Simulation summary

At the HSE03 level, a free-standing 2D crystal of BiSbSeTe2 (on the lattice of InSbSeTe2) (remark: doubtful) shows an electron affinity of 4.2 eV.

According to DFT (PBE), YScAlN3 (Amm2) has a theoretical lowest direct band-gap energy E_dir of 0.424 eV.

At the PET-OMAD-S (machine-learned potential) level, ordered Na0.5Li0.5C (Imm2, orthorhombic) shows a V/N of 15 Å³/atom.

According to rSCAN, ordered PbZr0.5Hf0.5O3 (Pmm2, orthorhombic) (+2% biaxial strain in the (001) plane, other dimensions held) has a CBM effective mass of 0.34 m_0.

According to HSE06 hybrid DFT, rutile tin dioxide (+0.75% uniaxial strain along [100]) has a theoretical lowest direct band-gap energy E_dir of 2.824 eV. In the lab, unstrained SnO2 (rutile, P42/mnm) shows a band gap of 3.6 eV (direct, low temperature).

According to DFT (PBEsol), a free-standing 2D crystal of ReMoSe3S (-1.2% uniaxial strain along a shortest lattice vector) has a theoretical band-gap energy of 0.0 eV.

According to DFT (PBE), PtCoGeSi (Pmn2_1, orthorhombic) has a density of states N(E) averaged over approximately E_F ± 0.2 eV of 0.212 states/eV per atom.

According to r2SCAN+D3(BJ)-ATM, ordered K0.5Li0.5AuS (Amm2, orthorhombic) (remark: without LO-TO splitting) has a maximum zone-center phonon frequency (no LO-TO splitting) of 338 cm^-1.

At the MACE-MPA-0 (machine-learned potential) level, In2NiCuAg4 (Pmm2, orthorhombic) shows a lowest zone-centre optic mode frequency (negative when imaginary) of 48.74 cm^-1.

According to PET-MAD-S 1.6 (machine-learned potential), WIrO5 (Amm2, orthorhombic) has a lowest zone-centre optic mode frequency (negative when imaginary) of 71.48 cm^-1.

According to DFT (PBE), PbTiO3 (lead titanate) (I4/mcm, tetragonal) has a V/N of 12 Å³/atom. As measured, PbTiO3 (P4mm) has a volume of 12.66 Å³/atom (90 K, diffraction).

According to DFT (PBE), CrN (chromium nitride) (P6_3mc, hexagonal) has a density of states N(E) averaged over approximately E_F ± 0.4 eV of 0.625 states/eV per atom.

According to DFT (PBEsol), LiBaTeF (P4/nmm, tetragonal) (-0.8% biaxial strain in the (110) plane) has a unit-cell edge length a of 4.464 Å, a c-axis length of 9.539 Å, a density ρ of 5.082 g/cm3, a mean distance to the closest neighbouring atom of 2.704 Å, a minimum first-shell distance around Ba of 2.643 Å and a distance from barium to the furthest atom in its first coordination sphere of 2.643 Å.

According to DFT (PBE), V3Ta2CN4 (P3m1, trigonal) has a unit-cell edge length a of 2.865 Å, a c-axis length of 13.74 Å, a density ρ of 9.910 g/cm3 and a mean distance to the closest neighbouring atom of 2.120 Å.

At the PBE+D3(BJ) level, ε-gallium telluride shows a lowest zone-centre optic mode frequency (negative when imaginary) of 20.20 cm^-1.

At the PBE+D3(BJ) level, BiSb3Te6 (R3m, rhombohedral) (+1.5% biaxial strain in the (0001) plane) shows a V/N of 32 Å³/atom.

According to SevenNet-l3i5 (machine-learned potential), Cs3Ta2NbO9 (P-3m1) has an E_form of -2.3 eV/atom.

At the r2SCAN meta-GGA level, CuO (cupric oxide) (Fm-3m, cubic) shows a density of states N(E) averaged over approximately E_F ± 0.2 eV of 0.720 states/eV per atom and a mean carrier speed at the Fermi energy of 4.705 10⁵ m/s.

According to HSE06@PBE, BaPbZr2O6 (Amm2) (at 3 GPa) has a theoretical band-gap energy of 5.2 eV.

At the DFT (PBE) level, TaAs (tantalum arsenide) (P6_3/mmc, hexagonal) shows a density ρ of 12.10 g/cm3, a mean distance to the closest neighbouring atom of 2.636 Å, a unit-cell edge length a of 3.385 Å, a c-axis length of 7.078 Å and an average distance from the As site to its 6 nearest neighbors of 2.636 Å.

According to DFT (PBEsol), ordered Ba0.5Sr0.5TiO3 (Amm2, orthorhombic) (at 6 GPa) has a unit-cell edge length a of 7.785 Å, a b of 5.508 Å, a c-axis length of 5.508 Å, a density ρ of 5.860 g/cm3, a mean distance to the closest neighbouring atom of 2.093 Å and a minimum first-shell distance around Sr of 2.708 Å.

At the DFT (PBE) level, a free-standing 2D crystal of NbTe2 (niobium ditelluride) shows a density of states N(E) averaged over approximately E_F ± 0.2 eV of 1.032 states/eV per atom.

At the MEAM (force field) level, MnFeCo4Ni2 (P3m1) (-1% biaxial strain in the (0001) plane) shows a V/N of 11 Å³/atom.

According to rev-vdW-DF2, TiCuPbO4 (I4mm, tetragonal) has an E_form of -1.7 eV/atom.

According to PBE+U, InMn2V2O10 (C2/m, monoclinic) has a magnetization M of 0.5 Bohr magnetons per atom.

At the vdW-DF-C09 level, BaCaPd4P4 (I4/mmm) (remark: doubtful: it includes the strain energy of another functional's geometry) shows an E_form of -0.8 eV/atom.

At the DFT (PBEsol) level, KNaGeF6 (F-43m) (-1% biaxial strain in the (001) plane) (remark: without LO-TO splitting) shows a maximum zone-center phonon frequency (no LO-TO splitting) of 602 cm^-1.

According to MS2, AlNbN2 (P3m1, trigonal) has a density of states N(E) averaged over approximately E_F ± 0.2 eV of 0.444 states/eV per atom and a mean carrier speed at the Fermi energy of 3.080 10⁵ m/s.

According to PET-OMat-S (machine-learned potential), NiAs (nickel arsenide) (F-43m, cubic) has an E_form of 0.1 eV/atom. When NiAs (hexagonal, P63/mmc) is measured, the formation enthalpy is -72 kJ/mol (298 K).

According to HSE06@PBE, ZrSSe (C2/m, monoclinic) (+0.75% uniaxial strain along [010]) has a theoretical band-gap energy of 1.2 eV. Experimentally, ZrSSe (P-3m1) has a band gap of 1.46 eV (single crystal, n-type, approximate).

At the r2SCAN meta-GGA level, Mn2NF (R-3m, rhombohedral) (remark: not the ground state; doubtful) shows an E_form of -1.1 eV/atom.

At the PBE+D3 level, beta-gallium oxide (remark: doubtful: it includes the strain energy of another functional's geometry) shows an E_form of -1.8 eV/atom. Measurements on it find a formation enthalpy of -2.24 eV/atom (298 K).